hexagonal Nb4NiInC2 (P-6m2) | r²SCAN+rVV10 | volume: 14.4 Å³ per atom
tetragonal V8Ni (I4/mmm) | MEAM (force field) | volume: 13.3 Å³ per atom
tetragonal SrCuSF (P4/nmm) | DFT (r2SCAN) | volume: 16.8 Å³ per atom [expt.: volume = 16.94 Å³/atom (diffraction)]
tetragonal IrRh2 (I4_1/amd) | DFT (r2SCAN) | volume: 13.9 Å³ per atom
monoclinic La6C2N (C2/m) | DFT (PBEsol) | volume: 26.1 Å³ per atom
tetragonal Zn4SSePoTe (I-4) | DFT (PBEsol) | volume: 24.9 Å³ per atom
monoclinic W2MoS4Te2 (Cm) | PET-OMAD-S+D3(BJ) (machine-learned potential) | volume: 18.5 Å³ per atom
orthorhombic Pt6NiZn2 (Fmmm) | DFT (r2SCAN) | volume: 14.2 Å³ per atom
CsKI2O6 (Pm) | SevenNet-0 (machine-learned potential) | volume: 20.4 Å³ per atom
monoclinic Ga4TeSe2S (P2/m) | HSE06+D3 | volume: 25.6 Å³ per atom
orthorhombic Ni5As2 (Ibam) | DFT (PBEsol) | volume: 11.5 Å³ per atom [expt.: Ni5As2 (P63cm): volume = 12.02 Å³/atom (diffraction)]
monoclinic Zr2PtGe2 (C2/m) | SevenNet-0 (machine-learned potential) | volume: 18.5 Å³ per atom